Calculated properties

Formula & Symmetry & Case & measured & Theory & Remark & Result \\
\hline
TiMoPdSi3 & Amm2 & - & - & PBEsol & - & density of electronic states g(E) within roughly 0.2 eV on either side of the Fermi level 0.629 states/eV per atom \\
In5AlP2As4 & P4mm & - & - & PBEsol & - & unit-cell parameter a 3.913 Å; lattice parameter c 16.65 Å; theoretical density 6.273 g cm⁻³; average nearest-neighbor distance 2.688 Å; shortest Al–X distance (X in the first shell) 2.545 Å; maximum first-shell bond length around aluminum 2.767 Å \\
La3O4At & P4/mmm, tetragonal & - & - & HSE06 & - & unit-cell parameter a 4.146 Å; lattice parameter c 9.973 Å; theoretical density 6.690 g cm⁻³; average nearest-neighbor distance 2.525 Å \\
Zr3GeO & Cmcm, orthorhombic & - & - & mBEEF & - & density of electronic states g(E) within roughly 0.2 eV on either side of the Fermi level 0.359 states/eV per atom \\
3R graphite (C) & - & - & volume = 8.74 Å³/atom (diffraction) & r2SCAN+rVV10 & - & volume per atom 8.7 Å³/atom \\
CdHgSe2 & P-4m2 & - & - & Stillinger-Weber (force field) & - & Hill-averaged shear modulus GH 24.48 GPa; E_VRH 63.56 GPa; elastic stiffness coefficient c11 88.17 GPa; elastic stiffness coefficient c12 29.81 GPa; elastic stiffness coefficient c13 39.73 GPa; elastic stiffness coefficient c33 78.26 GPa \\
lanthanum cobalt hydride LaCoH5 & Immm, orthorhombic & at 8 GPa & - & r2SCAN & - & volume per atom 8.1 Å³/atom \\
In4AsSb3 & I-42m & - & - & r2SCAN & - & heat of formation -0.27 eV atom⁻¹ \\
cesium scandium bromide Cs2ScBr5 & P4/mmm, tetragonal & - & - & PET-OMAD-S (machine-learned potential) & without LO-TO splitting & highest-frequency Γ mode without LO–TO splitting 250 1/cm \\
alpha-Mg2C3 & - & -2% biaxial strain in the (001) plane & - & HSE06 & - & maximum first-shell bond length around magnesium 2.397 Å; strain component in the direction normal to (001) 1.807 % \\
MgPdGa intermetallic & I4mm, tetragonal & - & - & WC & - & bulk modulus K 89 GPa \\
cadmium mercury zinc sulfide Cd3HgZnS5 & R3m, rhombohedral & - & - & mBEEF & - & harmonic mean of the directional hole effective masses 0.399 m_e \\
La4IrSeS2 & P2/m & +2.4% uniaxial strain along [001] & - & PBEsol & - & volume per atom 26.0 Å³/atom \\
Ag2Al intermetallic & Pmmn, orthorhombic & -0.5% biaxial strain in the (001) plane & - & MS0 & - & density of electronic states g(E) within roughly 0.2 eV on either side of the Fermi level 0.306 states/eV per atom \\
cesium rubidium copper fluoride CsRbCu2F6 & I422, tetragonal & - & - & MS-B86bl & - & heat of formation -1.92 eV atom⁻¹ \\
MnAu2 intermetallic & C2/m, monoclinic & - & - & PBEsol+DMFT & - & largest persistent d-electron local moment in the paramagnet 3.928 Bohr magnetons; instantaneous d-shell moment (maximum over sites) 4.003 Bohr magnetons \\
ScIn2SiS2 & C2/c, monoclinic & - & - & PBEsol & - & density of electronic states g(E) within roughly 0.4 eV on either side of the Fermi level 0.276 states/eV per atom \\
PbGeBr4 & C2/m, monoclinic & - & - & r2SCAN+rVV10 & - & heat of formation -0.98 eV atom⁻¹ \\
ZnAlSbSe & R3m, rhombohedral & - & - & RPA@r2SCAN & - & heat of formation -0.59 eV atom⁻¹ \\
FePd8Cu2 intermetallic & C2/m, monoclinic & +1% biaxial strain in the (001) plane & - & MACE-MPA-0 (machine-learned potential) & - & volume per atom 14.8 Å³/atom \\
Sc2CF2 & R-3m & +2.25% shear strain between [11-20] and [0001] & - & r2SCAN+D3(BJ) & doubtful & harmonic mean of the directional hole effective masses 1.072 m_e \\
cadmium mercury zinc telluride Cd3Hg2ZnTe6 & Cm, monoclinic & - & - & PBEsol & doubtful: the gap is so narrow that the bands may be inverted & harmonic mean of the directional hole effective masses 0.066 m_e \\
hemusite (Cu6SnMoS8) & - & +1.8% shear strain between [110] and [001] & - & LDA & - & calculated bandgap energy 0.69 eV \\
C4H8N12S6 & P21/c & - & - & HSE06+D3(BJ) & doubtful & harmonic mean of the directional hole effective masses 1.774 m_e \\
indium gallium arsenide In2Ga3As5 & Imm2, orthorhombic & - & - & r2SCAN & - & average electron effective mass 0.03 m_e \\
lutetium selenide Lu6Se5 & C2/m, monoclinic & -0.8% biaxial strain in the (001) plane & - & HSE06 & - & density of electronic states g(E) within roughly 0.4 eV on either side of the Fermi level 0.451 states/eV per atom \\
BaCa3O4 & Pm-3m & on the lattice of SrCa3O4 & - & PBEsol+D3 & - & bulk modulus K 149 GPa \\
Be3Zn3SeTe5 & P3m1, trigonal & - & - & PBEsol & - & unit-cell parameter a 4.067 Å; lattice parameter c 20.16 Å; theoretical density 5.404 g cm⁻³; average nearest-neighbor distance 2.446 Å \\
SeO2 & Fm-3m & - & - & PBEsol+D3(BJ) & doubtful: it includes the strain energy of another functional's geometry & relative total energy (P1 phase taken as zero) 484.5 meV atom⁻¹ \\
ZnHg2SSe2 & P3m1 & at 6 GPa & - & MS-B86bl & - & density of electronic states g(E) within roughly 0.2 eV on either side of the Fermi level 0.398 states/eV per atom \\
cesium bismuth sulfide CsBiS2 & R3m, rhombohedral & - & - & PET-OMat-S (machine-learned potential) & - & elastic stiffness coefficient c44 16.60 GPa; Voigt-Reuss-Hill Poisson ratio ν_VRH 0.282; longitudinal wave speed cL in a polycrystal 3.326 km/s; transverse elastic wave velocity in the polycrystal 1.833 km/s; Debye characteristic temperature from elastic data 193.0 K \\
A15-type V3Ge & - & +0.5% uniaxial strain along [110] & unstrained V3Ge (A15, Pm-3n): band gap = 0 eV (a metal, no gap) & PBEsol+DMFT & - & calculated bandgap energy 0.00 eV \\